Simulation summary

r²SCAN shifted to the HSE06 gap predicts that ordered Cd$_{0.5}$Zn$_{0.5}$O [P-4m2] has a calculated onset above band gap of 0.00 eV, an onset of direct absorption at 10 per μm of 1.98 eV, a direct absorption at 589 nm of 11 per μm and an efficiency of an ideal solar cell 0.5 μm thick by direct absorption of 32.3 %.
r²SCAN+rVV10 gives RbAg2SbS4 [P3221] a bulk over shear modulus of 2.64, a longitudinal sound speed of 3.60 km/s, a transverse sound speed of 1.80 km/s, a mean sound speed of 2.02 km/s, a Debye temperature of 203 K and a minimum lattice thermal conductivity of 0.45 W/(m K).
r²SCAN+rVV10 predicts that C$_{15}$H$_{14}$FNO$_{2}$ [P-1] has a nearest neighbours (H–O) of 1.00 Å, a nearest neighbours (H–N) of 1.04 Å, a nearest neighbours (C–H) of 1.08 Å, a nearest neighbours (C–O) of 1.28 Å, a nearest neighbours (C–F) of 1.35 Å and a nearest neighbours (C–C) of 1.37 Å.
r²SCAN predicts that Sc$_{2}$O(TeO$_{3}$)$_{2}$ [C2/c] has a mean Bader charge (Sc) of 2.13 e, a mean Bader charge (Te) of 2.36 e and a mean Bader charge (O) of -1.28 e.
r²SCAN+U gives CaVP$_{4}$O$_{12}$ [C2/c] a mean Bader basin volume (Ca) of 11.9 Å³, a mean Bader basin volume (V) of 10.2 Å³, a mean Bader basin volume (P) of 2.9 Å³ and a mean Bader basin volume (O) of 16.5 Å³.
r²SCAN gives CsPt2B2 [C2/m] a plasma frequency of 3.17 eV, a rms Fermi velocity of 6.72 ×10⁵ m/s, a resistivity times mean free path of 33.6 ×10⁻¹⁶ Ω m², a lowest plasma frequency of 0.54 eV, a highest plasma frequency of 4.10 eV and a resistivity times mean free path along best axis of 21.1 ×10⁻¹⁶ Ω m².
r²SCAN predicts that silica [P2$_{1}$/c] has a bulk modulus of 13 GPa. Experiment gives SiO2 (amorphous, fused silica) a bulk modulus of 36.9 GPa (Corning 7940).
r²SCAN+U gives BaLaCoO$_{4}$ [Cm] a unscreened plasma energy of free electrons of 2.09 eV, a least unscreened plasma energy over polarisations of 0.58 eV, a lowest plasmon of 1.50 eV, a width of clear window above plasmon of 0.00 eV, a sunlight absorbed by an opaque piece of 77 % and a daylight through a 10 nm film of 79 %.
r²SCAN+rVV10 predicts that NaSr$_{2}$YSe$_{4}$ [P2/m] has an energy above hull of 51 meV/atom, a cohesive energy of 4.66 eV/atom and a density of 4.56 g/cm³.
r²SCAN predicts that Pd4AlSn [Pnma] has a plasma frequency of 4.91 eV, a rms Fermi velocity of 6.76 ×10⁵ m/s, a resistivity times mean free path of 14.5 ×10⁻¹⁶ Ω m², a lowest plasma frequency of 4.50 eV, a highest plasma frequency of 5.43 eV and a resistivity times mean free path along best axis of 11.2 ×10⁻¹⁶ Ω m².
r²SCAN predicts that MgAl$_{4}$S$_{7}$ [Pmn2$_{1}$] has a bulk modulus of 27 GPa.
r²SCAN+U+rVV10 shifted to the HSE06 gap predicts that KMoCl5 [C2/c] has a calculated onset above band gap of 0.04 eV, an onset of direct absorption at 10 per μm of 2.60 eV, a direct absorption at 589 nm of 1.4 per μm and an efficiency of an ideal solar cell 0.5 μm thick by direct absorption of 23.9 %.
r²SCAN+rVV10 gives KAg$_{2}$SbSe$_{4}$ [I-42m] a field gradient Vzz (Sb) of 1.62 ×10²¹ V/m², a field gradient's asymmetry (Sb) of 0.00, a quadrupole coupling size (Sb) of 21.2 MHz, a highest NQR line (Sb) of 6.37 MHz, a field gradient Vzz (Se) of 41.3 ×10²¹ V/m² and a field gradient's asymmetry (Se) of 0.56.
r²SCAN predicts that Co$_{4}$NiRhIr$_{2}$ [P4/mmm] has a permittivity at 633 nm (ε1) of -12 and a permittivity at 633 nm (ε2) of 27.
r²SCAN predicts that Sc$_{3}$Sb$_{2}$Se [Immm] has a plasma frequency of 3.63 eV, a rms Fermi velocity of 5.82 ×10⁵ m/s, a resistivity times mean free path of 22.2 ×10⁻¹⁶ Ω m², a lowest plasma frequency of 3.53 eV, a highest plasma frequency of 3.81 eV and a resistivity times mean free path along best axis of 21.0 ×10⁻¹⁶ Ω m².
r²SCAN predicts that rhodium [P6$_{3}$/mmc] has a shear modulus of 143 GPa, a Young's modulus of 366 GPa, a Poisson ratio of 0.28, a density of 12.4 g/cm³, a hydrostatic bulk modulus of 283 GPa and a universal anisotropy index of 0.15. Experiment gives Rh (Fm-3m) a shear modulus of 150 GPa (298 K) and a Poisson's ratio of 0.26 (polycrystal, 295 K). Experiment gives Rh (fcc, Fm-3m) a Young's modulus of 386 GPa, a density of 12.5 g/cm³ (298 K) and a bulk modulus of 270.5 GPa.